{"compound": "Mn4TiSc", "space_group": "F-43m, no. 216", "system": "spin arrangement: tetrahedral", "method": "DFT (PBEsol)", "volume per atom [Å³ per atom]": 13}
{"compound": "Ni3Pt4Co", "space_group": "I4/mmm, no. 139", "system": "under 3 GPa", "method": "SevenNet-0 (machine-learned potential)", "volume per atom [Å³ per atom]": 13}
{"compound": "MgAu5Ag2", "space_group": "I4/mmm", "system": "+0.75% biaxial strain in the (100) plane", "method": "DFT (r2SCAN)", "volume per atom [Å³ per atom]": 17}
{"compound": "Al4SnFe7", "space_group": "P-3m1, no. 164", "method": "DFT (r2SCAN)", "volume per atom [Å³ per atom]": 13}
{"compound": "Sr2In6Ge", "space_group": "P-3m1", "method": "r2SCAN+SOC", "volume per atom [Å³ per atom]": 28}
{"compound": "Pb3RuY3Ge2", "space_group": "P-62m, no. 189", "method": "DFT (r2SCAN)", "volume per atom [Å³ per atom]": 24}
{"compound": "Co3Sb", "space_group": "Pm-3m, no. 221", "method": "revTPSS", "volume per atom [Å³ per atom]": 12}
{"compound": "CdMg3CsP3", "space_group": "Pmm2, no. 25", "method": "PET-OMat-S (machine-learned potential)", "volume per atom [Å³ per atom]": 26}
{"compound": "MnRbCsCl4Br2", "space_group": "I-4m2, no. 119", "method": "hybrid DFT (HSE06)", "volume per atom [Å³ per atom]": 32}
{"compound": "Cu5Lu", "space_group": "F-43m, no. 216", "method": "hybrid DFT (HSE06)", "volume per atom [Å³ per atom]": 14}
{"compound": "SnIrZr", "space_group": "P-62m, no. 189", "method": "DFT (r2SCAN)", "volume per atom [Å³ per atom]": 19, "measured": "volume = 18.88 Å³/atom (diffraction)"}
{"compound": "Nb4InAlC2", "space_group": "P-6m2", "method": "DFT (PBEsol)", "volume per atom [Å³ per atom]": 15}